{"formula": "monoclinic iron osmium phosphide (FeOsP₈)", "sg": "C2, #5", "xc": "r2SCAN, averaged at 300 K", "mean hole effective mass mh* [mₑ]": 0.58}
{"formula": "tetragonal lithium palladium hydride (LiPdH)", "sg": "P4/mmm, #123", "xc": "phonons alone in r2SCAN, at 300 K", "electron mean free path λ at 300 K (r2SCAN) [nm]": 16.4}
{"formula": "CuBr-IV", "xc": "HSE06+D3", "volume per atom [Å^3/atom]": 20.8, "expt.": "CuBr (F-43m): volume = 23.03 Å³/atom (diffraction)"}
{"formula": "orthorhombic LiAlSiSe₄", "sg": "I222, #23", "xc": "r2SCAN+rVV10", "heat of formation [eV atom⁻¹]": -0.90}
{"formula": "SrHgS2", "sg": "R-3m", "xc": "r2SCAN with independent particles and HSE06's gap", "electronic contribution to the relative permittivity at the independent-particle level": 4.03, "Abbe coefficient": 16.6, "polarization anisotropy of the absorption onset [eV]": 0.34, "theoretical maximum solar cell efficiency for a film 500 nm thick [%]": 0.2, "absorption coefficient at 589 nm [per μm]": 0.00}
{"formula": "tetragonal Cs₂AsF₅", "sg": "I4mm, #107", "xc": "G0W0 with spin-orbit coupling", "calculated band gap Eg [eV]": 8.29}
{"formula": "orthorhombic ordered ScGe₀.₂₅Si₀.₇₅", "sg": "Pmm2, #25", "xc": "DFT (PBEsol)", "volume per atom [Å^3/atom]": 17.9}
{"formula": "sillenite Bi₁₂TiO₂₀", "xc": "DFT (r2SCAN)", "ρ_calc [g/cm^3]": 8.96, "E_compound − E_competing phases [meV atom⁻¹]": -8, "atomization energy per atom [eV atom⁻¹]": 4.18, "expt.": "density = 9.1 g/cm³ (sillenite, single crystal, pycnometry)"}
{"formula": "orthorhombic cesium bromide (CsBr₃)", "sg": "Pnma, #62", "xc": "r2SCAN+rVV10", "volume per atom [Å^3/atom]": 37.9}
{"formula": "orthorhombic barium zinc antimonide (Ba₂ZnSb₂)", "sg": "Ibam, #72", "xc": "r2SCAN+rVV10", "principal component of the electric field gradient at the antimony nucleus [10²¹ V/m²]": -14.88, "EFG asymmetry parameter η at Sb": 0.13, "position of the highest-frequency Sb-121 NQR line [MHz]": 58.39}
{"formula": "cubic intermetallic NiPtBe₂", "sg": "Fm-3m, #225", "xc": "DFT (r2SCAN)", "net magnetic moment μ [Bohr magnetons per atom]": 0.00}
{"formula": "trigonal bismuth telluride (Bi₂Te)", "sg": "P-3m1, #164", "xc": "DFT (r2SCAN)", "heat of formation [eV atom⁻¹]": 0.01}